First-principles data

r²SCAN run on monoclinic LaAuSe₂ (C2/m), under biaxial strain of -1% in the (001) plane finished: static k value = 14.1
r²SCAN run on rhombohedral ordered Cd₀.₆Hg₀.₄Te (R3m) finished: frequency of the lowest Γ-point optical mode (negative values denote imaginary frequencies) = 17.67 cm⁻¹, average lattice thermal conductivity at 300 K = 1.468 W/m-K, κ_L perpendicular to c at 300 K = 1.654 W/m-K, isotopically pure lattice thermal conductivity κ_pure at 300 K, averaged over x, y and z = 1.478 W/m-K
PBEsol run on monoclinic Ca₂SnO₄ (P2₁/m), at 4 GPa (remark: without LO-TO splitting) finished: maximum zone-center phonon frequency (no LO-TO splitting) = 757 cm⁻¹
SevenNet-l3i5 (machine-learned potential) run on tetragonal CaWO₄ (I4₁/a), +3% [001] uniaxial strain finished: average volume per atom = 13.8 Å³/atom; vs experimental value: unstrained CaWO4 (I41/a): volume 13.02 Å³/atom (298 K, diffraction)